Calculated properties

Compound & Symmetry & Case & Functional & Result & measured \\
\hline
FeNaO$_{6}$Br & P312, no. 149 & fixed NaFeO$_{6}$I cell & LDA+U & computed energy band gap 0.90 eV & - \\
L12 TiAl3 & Pm-3m & - & DFT-r2SCAN & lowest optical phonon frequency at Γ (imaginary shown as negative) 271.4 1/cm & - \\
ordered Hg$_{0.6}$Zn$_{0.4}$S$_{0.8}$Te$_{0.2}$ & R3m, no. 160 & fixed Cd$_{3}$Zn$_{2}$S$_{4}$Te cell & r2SCAN+rVV10 & computed energy band gap 0.00 eV & - \\
CaPdZnGa & R3m & - & DFT-PBEsol & orientationally averaged ρλ figure of merit 11.60 10⁻¹⁶ Ω m²; ab-plane ρ × λ 9.382 10⁻¹⁶ Ω m²; (ρλ)_c 21.95 10⁻¹⁶ Ω m²; Poisson's ratio (Hill) 0.298; longitudinal acoustic velocity (polycrystalline average) 4.128 km s⁻¹; v$_{t}$ (polycrystal) 2.212 km s⁻¹ & - \\
PtPdCo4 & F-43m & - & PET-OMat-S (machine-learned potential) & Poisson's ratio (Hill) 0.315; longitudinal acoustic velocity (polycrystalline average) 4.728 km s⁻¹; v$_{t}$ (polycrystal) 2.456 km s⁻¹; Θ$_{D}$ (elastic) 352.1 K & - \\
C15 TiCo2 & Fd-3m & - & HSE12 & mean atomic volume 11.7 Å³ per atom & volume = 12.55 Å³/atom (diffraction) \\
famatinite In$_{0.25}$Ga$_{0.75}$As & - & - & r2SCAN+D4+SOC & mean atomic volume 23.8 Å³ per atom & - \\
AlCdNO & Pmc2$_{1}$, no. 26 & - & AM05 & hole effective mass m$_{h}$* harmonically averaged over directions 1.042 m₀ & - \\
ZnNa$_{2}$KH$_{5}$ & Immm, no. 71 & -1.5% (001) biaxial strain & WC & computed minimum direct energy gap 1.766 eV & - \\
ordered AgI$_{0.25}$Cl$_{0.25}$Br$_{0.5}$ & I$\bar{4}$, no. 82 & - & HISS & conduction-band effective mass 0.29 m₀ & - \\
ordered CuAlS$_{0.5}$Te$_{1.5}$ & C2, no. 5 & - & DFT-r2SCAN & mean atomic volume 24.9 Å³ per atom & - \\
Rb2SnH6 & Fm-3m & - & AM05 & computed energy band gap 1.34 eV & - \\